First-principles data

[GGA-PBEsol] pyrite-type nickel diselenide: lattice constant a = 5.826 Å; vs observed: a = 5.95 Å (pyrite type)
[DFT-LDA] B2 ScIr (No. 221): lattice constant a = 3.162 Å; vs observed: a = 3.206 Å (diffraction)
[rVV10] europous oxide (No. 225): formation energy = -3.0 eV/atom; vs observed: formation enthalpy = -592 kJ/mol (298 K)
[optB86b-vdW] spinel FeV2O4: bulk modulus = 191 GPa